DFT results

Calculations on monoclinic indium neptunium bromide (In3NpBr6) [P2_1/c, #14] with r²SCAN+U yield an E_form of -1.2 eV/atom.
With r2SCAN, we obtain for Y3Ni [Pnma] an E_form of -0.2 eV/atom.
With r2SCAN, we obtain for orthorhombic Cu-Pd-Sn compound Cu2PdSn [Pmmn, #59] an E_form of -0.2 eV/atom.
With r²SCAN+U, we obtain for orthorhombic barium nickel scandium oxide (BaNi2Sc8O15) [Cmc2_1, #36] an E_form of -3.4 eV/atom.
With r2SCAN, we obtain for orthorhombic La-Ag-Zn-Al compound LaAgZn2Al [Imm2, #44] an E_form of -0.4 eV/atom.
Calculations on orthorhombic Cr-Fe-Ir compound Cr2FeIr3 [Cmmm, #65] with r2SCAN yield an E_form of -0.3 eV/atom.
With r²SCAN+rVV10, we obtain for rhombohedral calcium gold phosphide (Ca2AuP) [R3m, #160] an E_form of -1.0 eV/atom.
Calculations on trigonal thallium strontium lanthanum chloride (TlSrLaCl6) [P-31c, #163] with r²SCAN+rVV10 yield an E_form of -2.4 eV/atom.
With r²SCAN+rVV10, we obtain for triclinic C28H28Cl6Fe2N4O2S2 [P-1, #2] an E_form of -0.1 eV/atom.
With r²SCAN+rVV10, we obtain for monoclinic zirconium telluride (ZrTe2) [C2/m, #12] an E_form of -1.0 eV/atom. Experimentally, ZrTe2 (P-3m1) has a formation enthalpy of -294.1 kJ/mol (powder, 298.15 K, fluorine combustion calorimetry).
With r²SCAN+rVV10, we obtain for monoclinic cesium holmium thulium selenide (Cs2HoTmSe4) [P2/m, #10] an E_form of -2.0 eV/atom.
Calculations on Pt14AgSb [Cmmm] with r2SCAN yield an E_form of 0.0 eV/atom.